{"formula": "Ir", "sg": "R-3m", "xc": "DFT (r2SCAN)", "mean atomic volume [Å^3/atom]": 14.3, "experiment": "Ir (Fm-3m): volume = 14.15 Å³/atom (diffraction)"}
{"formula": "In2Al3P4Sb", "sg": "Cm", "xc": "DFT-PBEsol", "mean atomic volume [Å^3/atom]": 23.8}
{"formula": "Ag₃NbS₂Se₂", "sg": "Cmm2", "xc": "vdW-DF3-opt1", "mean atomic volume [Å^3/atom]": 27.1}
{"formula": "Rh₂ZnAl", "sg": "Fm-3m", "xc": "hybrid DFT (HSE06)", "mean atomic volume [Å^3/atom]": 13.2}
{"formula": "BaCa2F6", "sg": "Immm", "xc": "optB88-vdW", "mean atomic volume [Å^3/atom]": 15.8}
{"formula": "BaSr₃Au₄Sb₄", "sg": "C2/m", "xc": "BLYP", "mean atomic volume [Å^3/atom]": 31.9}
{"formula": "Y₃O", "sg": "R-3c", "xc": "vdW-DF-cx", "mean atomic volume [Å^3/atom]": 22.4}
{"formula": "SrCaMg4Zn2Sn2", "sg": "Amm2", "xc": "DFT-PBEsol", "mean atomic volume [Å^3/atom]": 24.5}
{"formula": "Cd4Bi2O", "sg": "I4/mmm", "xc": "MACE-MPA-0 (machine-learned potential)", "mean atomic volume [Å^3/atom]": 24.1}
{"formula": "In₂Ga₂AlSb₅", "sg": "R3m", "xc": "CAM-B3LYP+SOC", "mean atomic volume [Å^3/atom]": 31.2}
{"formula": "In₄N₂PAs", "sg": "Pmm2", "xc": "DFT (LDA)", "mean atomic volume [Å^3/atom]": 20.2}
{"formula": "AuCdAlS₃", "sg": "Cm", "xc": "SevenNet-0 (machine-learned potential)", "mean atomic volume [Å^3/atom]": 23.4}
{"formula": "Cd₄SnTe₅", "sg": "I4/mmm", "xc": "DFT (LDA)", "mean atomic volume [Å^3/atom]": 27.0}
{"formula": "Ta₂V₃Ni", "sg": "R-3m", "xc": "DFT-PBEsol", "mean atomic volume [Å^3/atom]": 14.1}
{"formula": "InAlP2", "sg": "P-4m2", "case": "+2% biaxial strain in the (001) plane", "xc": "WC", "mean atomic volume [Å^3/atom]": 23.5}
{"formula": "Pb3Ta2O8", "sg": "R-3m", "xc": "DFT (r2SCAN)", "mean atomic volume [Å^3/atom]": 16.2}
{"formula": "CaMgTi₂O₆", "sg": "R3", "xc": "hybrid DFT (HSE06)", "mean atomic volume [Å^3/atom]": 11.0}
{"formula": "orthorhombic perovskite KNbO₃", "case": "(001) plane strained biaxially by -1.2%", "xc": "WC", "mean atomic volume [Å^3/atom]": 12.7, "experiment": "unstrained KNbO3 (Amm2): volume = 12.94 Å³/atom (diffraction)"}
{"formula": "Al₃NPAs", "sg": "P3m1", "xc": "vdW-DF3-opt2", "mean atomic volume [Å^3/atom]": 17.8}
{"formula": "Ca₂RuN₂", "sg": "I4/mmm", "xc": "DFT (r2SCAN)", "mean atomic volume [Å^3/atom]": 16.0}
{"formula": "W3Rh5", "sg": "Amm2", "xc": "hybrid DFT (HSE06)", "mean atomic volume [Å^3/atom]": 14.2}
{"formula": "ZrV₄W", "sg": "F-43m", "xc": "SevenNet-l3i5 (machine-learned potential)", "mean atomic volume [Å^3/atom]": 15.5}
{"formula": "Ti₂WAl₃", "sg": "R-3m", "xc": "hybrid DFT (HSE06)", "mean atomic volume [Å^3/atom]": 16.1}
{"formula": "B19 TiPt", "sg": "Pmma", "case": "+2% biaxial strain in the (001) plane", "xc": "r2SCAN+SOC", "mean atomic volume [Å^3/atom]": 15.8, "experiment": "unstrained TiPt (Pm-3m): volume = 16.26 Å³/atom (diffraction)"}
{"formula": "TeSe₃O₁₂", "sg": "P2", "xc": "DFT (r2SCAN)", "mean atomic volume [Å^3/atom]": 11.0}
{"formula": "Fr₄Au₄Se₃S", "sg": "Imm2", "xc": "PET-MAD-S 1.6 (machine-learned potential)", "remark": "doubtful: it relaxed to a cell whose proportions differ from the given one's by over 8%", "mean atomic volume [Å^3/atom]": 38.2}
{"formula": "Sc₂AlGa", "sg": "Amm2", "xc": "SG4", "mean atomic volume [Å^3/atom]": 19.4}
{"formula": "Mg₂Zn₂Se₃Te", "sg": "Cm", "xc": "MACE-MPA-0 (machine-learned potential)", "mean atomic volume [Å^3/atom]": 27.1}
{"formula": "TaNiCuZn", "sg": "F-43m", "xc": "DFT (r2SCAN)", "mean atomic volume [Å^3/atom]": 13.1}
{"formula": "ZrGeSb", "sg": "P4/nmm", "case": "uniaxial [001] strain of +2%", "xc": "HISS", "mean atomic volume [Å^3/atom]": 20.9}
{"formula": "Zn₂HfO₄", "sg": "Imma", "xc": "BLYP", "mean atomic volume [Å^3/atom]": 12.6}
{"formula": "Mg4CoPt3Sb4", "sg": "P-43m", "xc": "r2SCAN-L", "mean atomic volume [Å^3/atom]": 20.2}